| formula | space group | case | lab value | method | remark | static dielectric constant κ |
|---|---|---|---|---|---|---|
| 3C-silicon carbide | - | (111) plane strained biaxially by +2%, remaining dimensions unchanged | unstrained SiC (3C, F-43m): static permittivity = 10 | DFT-PBE | - | 11 |
| CdZnTe2 | P3m1 | - | - | DFT-PBE | doubtful | 12 |
| InAlS3 | Cm | -1% uniaxial strain along [010] | - | PBE+D3(BJ) | - | 21 |
| Al3 As1 Sb2 | Imm2 | - | - | DFT-PBE | doubtful | 13 |
| LiS (lithium disulfide) | P63/mmc | - | - | DFT-PBEsol | doubtful | 11 |
| rock-salt ZnO | Fm-3m | +2% biaxial strain in the (111) plane, other dimensions held | unstrained ZnO (P63mc): static permittivity = 8.84 | DFT-PBE | - | 44 |
| YSc2Al3N6 | Cm | - | - | DFT-PBEsol | - | 12 |
| Be1 Cd1 P4 Si2 | I-4 | P = 8 GPa | - | DFT-PBE | - | 12 |
| K2BrI | P4/mmm | - | - | DFT-PBE | - | 12 |
| GaInAl2O6 | P-3m1 | - | - | DFT-PBEsol | - | 12 |
| SrHfO3 | Imma | - | SrHfO3 (Pnma): static permittivity = 28 (single crystal) | DFT-PBE | - | 36 |
| spinel silicon nitride | - | P = 1.5 GPa | Si3N4 (phase not stated) at ambient pressure: static permittivity = 7 (microwave) | DFT-PBEsol | - | 12 |
| BiSbO4 | Cmmm | +0.8% uniaxial strain along [001] | unstrained BiSbO4 (C2/c): static permittivity = 20.1 (powder, dielectric measurement at 1 MHz) | DFT-PBE | - | 24 |
| CsLiMoO4 | I-4 | - | - | DFT-PBE | - | 7 |
| SrCa2F6 | P-3m1 | -1.2% biaxial strain in the (0001) plane | - | DFT-PBEsol | - | 8 |
| trigonal potassium hexafluorogermanate | - | ε_[0001] = -0.5%, uniaxial | - | DFT-PBEsol | - | 7 |
| ZrSiO4 (zirconium silicate) | F-43m | at the lattice parameters of TiSiO4 | unstrained ZrSiO4 (zircon, I41/amd): static permittivity = 12 (293 K) | DFT-PBEsol | - | 4 |
| ZnGa2Se4 (zinc gallium selenide) | I-4 | at the lattice parameters of ZnIn2Se4 | - | DFT-PBE | doubtful | 12 |
| Al4 As2 P1 Sb1 | Pmm2 | ε_[100] = +1.6%, uniaxial | - | DFT-PBEsol | doubtful | 12 |
| rocksalt thallium chloride | - | - | TlCl (phase not stated): static permittivity = 31.9 (at 1 MHz) | DFT (r2SCAN) | - | 19 |
| chalcopyrite zinc silicon arsenide | - | - | - | DFT-PBEsol | doubtful | 15 |
| ScPb2NbO6 | Amm2 | -1% biaxial strain in the (001) plane | - | DFT-PBEsol | - | 44 |
| KLiTe | P4/nmm | - | - | DFT-PBEsol | - | 8 |
| HfZrO4 (HZO) | P-4m2 | - | Hf0.5Zr0.5O2 (alloy, Pca21): static permittivity = 36 (10 nm film, 1 kHz, zero bias, oxygen-rich (10 s ozone dose), ferroelectric, small-signal capacitance) | DFT-PBEsol | - | 55 |